{"formula": "AlLi3P2", "sg": "#72", "experiment": "AlLi3P2 (orthorhombic CaF2 superstructure, Ibca): density 1.9 g/cm³ (pycnometry)", "xc": "PBE", "density [g/cm³]": 1.83, "energy above competing phases [meV/atom]": -70, "cohesive energy [eV/atom]": 3.30}
{"formula": "LiGaSnSe4", "sg": "I-4", "xc": "DD-RSH-CAM with spin-orbit coupling", "theoretical excess of the least direct gap over the band gap by DD-RSH-CAM [eV]": 0.00}
{"formula": "FeLi2O3", "sg": "#36", "xc": "r2SCAN+U", "density [g/cm³]": 3.10, "energy above competing phases [meV/atom]": 143}
{"formula": "BeB2C2", "sg": "#59", "xc": "HSE06", "theoretical least direct gap [eV]": 1.65}
{"formula": "TcF4", "sg": "#121", "xc": "HSE06", "theoretical band gap [eV]": 4.0}
{"formula": "AuTi2H2", "sg": "#139", "xc": "r²SCAN", "largest atomic moment [μB]": 0.39, "magnetisation [T]": 0.30, "size of the spin polarisation at Fermi level [%]": 18, "lead of parallel spins over the best other order [meV per magnetic atom]": 7}
{"formula": "Au5Cu2Mg", "sg": "#123", "xc": "r²SCAN", "shear modulus [GPa]": 22, "Young's modulus [GPa]": 64}
{"formula": "AuCsCl3", "sg": "#2", "xc": "HSE06", "theoretical least direct gap [eV]": 1.00}
{"formula": "ULaTe4", "sg": "#99", "xc": "r²SCAN", "density [g/cm³]": 7.79, "energy above competing phases [meV/atom]": 26, "cohesive energy [eV/atom]": 4.41, "states at Fermi level [per eV per atom]": 0.27}
{"formula": "UThFe2O6", "sg": "#26", "xc": "r2SCAN+U", "energy of formation [eV/atom]": -2.9}
{"formula": "CuNi2O5B", "sg": "#10", "xc": "r²SCAN", "net moment [μB/atom]": 0.2}
{"formula": "CdCu2SiS4", "sg": "#31", "experiment": "density 4.2621 g/cm³ (low-temperature, orthorhombic, X-ray density)", "xc": "r2SCAN+rVV10", "density [g/cm³]": 4.35, "energy above competing phases [meV/atom]": -16, "cohesive energy [eV/atom]": 3.98}
{"formula": "Fe2SiSe4", "sg": "#121", "xc": "r²SCAN", "energy of formation [eV/atom]": -0.3}
{"formula": "LaCa2Ge2Si2", "sg": "#115", "xc": "r²SCAN", "net moment [μB/atom]": 0.0}
{"formula": "perovskite ScYO3", "xc": "HSE06", "net moment [μB/atom]": 0.0}
{"formula": "AgI", "sg": "Cm", "experiment": "AgI (P6mm): volume 34.45 Å³/atom (diffraction)", "xc": "HSEsol", "volume [Å³/atom]": 33}
{"formula": "CoNaF4", "sg": "#14", "xc": "r2SCAN+U", "net moment [μB/atom]": 0.0}
{"formula": "ZnCoSeS", "sg": "I212121", "xc": "r²SCAN", "theoretical band gap [eV]": 1.2}
{"formula": "BaO2H2", "sg": "#19", "experiment": "BaO2H2 (P21/c): volume 12.65 Å³/atom (50 K, diffraction)", "xc": "PBE", "volume [Å³/atom]": 13}
{"formula": "defect chalcopyrite Ga2HgS4", "sg": "#82", "experiment": "density 4.95 g/cm³ (chalcopyrite type)", "xc": "r2SCAN+rVV10", "density [g/cm³]": 4.96, "energy above competing phases [meV/atom]": -26, "cohesive energy [eV/atom]": 3.41}
{"formula": "CoH2", "sg": "#225", "xc": "r²SCAN", "net moment [μB/atom]": 0.0}
{"formula": "half-Heusler GaLiSi", "xc": "PBE", "shear modulus [GPa]": 50, "Young's modulus [GPa]": 117}
{"formula": "LaNCl", "sg": "#12", "xc": "r2SCAN+rVV10", "density [g/cm³]": 4.80, "cohesive energy [eV/atom]": 5.49}
{"formula": "CaCl2O8", "sg": "#70", "case": "compare: mixture", "xc": "PBE", "band gap in PBE [eV]": 4.98}